{"compound": "GaPO4", "space_group": "I-4", "method": "HSE06", "calculated minimum direct energy gap [eV]": 6.774, "experiment": "GaPO4 (P3121): band gap = 7.1 eV"}
{"compound": "boron nitride", "space_group": "P-6m2, #187", "system": "-3% isotropic strain within the (0001) plane", "method": "LDA", "calculated minimum direct energy gap [eV]": 4.566, "experiment": "BN (hexagonal (h-BN), P63/mmc): smallest direct gap = 6.45 eV (film, doped, 300 K, photocurrent excitation spectroscopy)"}
{"compound": "Al2SiO5", "space_group": "C2/c, #15", "method": "PBEsol", "calculated minimum direct energy gap [eV]": 5.778, "experiment": "Al2SiO5 (Pnma): band gap = 9.1 eV (single crystal, XPS valence edge plus core-level electron energy loss onset)"}
{"compound": "bixbyite alumina", "space_group": "Ia-3, #206", "method": "LDA", "calculated minimum direct energy gap [eV]": 5.492, "experiment": "Al2O3 (α, R-3c): band gap = 8.7 eV (single crystal)"}
{"compound": "SnSe", "system": "sheet", "method": "HSE06", "calculated minimum direct energy gap [eV]": 1.192}
{"compound": "Na2AuP", "space_group": "Cmcm", "system": "+0.5% uniaxial strain along [001]", "method": "mBJ", "calculated minimum direct energy gap [eV]": 1.277}
{"compound": "Ti5SiN8", "space_group": "I-4", "system": "+2% uniaxial strain along [100]", "method": "HSEsol", "calculated minimum direct energy gap [eV]": 2.221}
{"compound": "strontium titanate", "space_group": "Amm2, #38", "method": "HSEsol", "calculated minimum direct energy gap [eV]": 3.955, "experiment": "SrTiO3 (Pm-3m): smallest direct gap = 3.74 eV (photoelectrolysis quantum efficiency)"}
{"compound": "tantalum pentoxide", "space_group": "Pmmn, #59", "method": "PBEsol", "calculated minimum direct energy gap [eV]": 2.711, "experiment": "Ta2O5 (Amm2): band gap = 4.0 eV (powder, diffuse reflectance)"}
{"compound": "Sn3GeO8", "space_group": "Cmmm", "system": "+1% uniaxial strain along [010]", "method": "HSE06@PBE", "calculated minimum direct energy gap [eV]": 2.631}
{"compound": "Al2BN3", "system": "2D slab, biaxial strain ε∥ = +1%", "method": "HSE06@PBE", "calculated minimum direct energy gap [eV]": 4.316}
{"compound": "InLaSeTe", "space_group": "R3m, #160", "method": "PBE", "calculated minimum direct energy gap [eV]": 1.631}
{"compound": "silicon carbide", "space_group": "P3m1, #156", "system": "-2.4% isotropic strain within the (10-10) plane", "method": "GW (G0W0@PBEsol)", "calculated minimum direct energy gap [eV]": 3.701, "experiment": "unstrained SiC (3C, F-43m): smallest direct gap = 5.8 eV (X5v-X1c critical point transition, assigned with band calculation, reflectivity)"}
{"compound": "Y3AlN4", "space_group": "R-3m", "method": "HSE06", "calculated minimum direct energy gap [eV]": 2.229}
{"compound": "ordered Sn0.5Ge0.5Te", "space_group": "Pmn2_1, #31", "method": "r2SCAN", "calculated minimum direct energy gap [eV]": 0.485}
{"compound": "ordered AlP0.5As0.5", "space_group": "R3m, #160", "system": "uniaxial strain ∥ [11-20]: +0.75%", "method": "PBE", "calculated minimum direct energy gap [eV]": 2.041}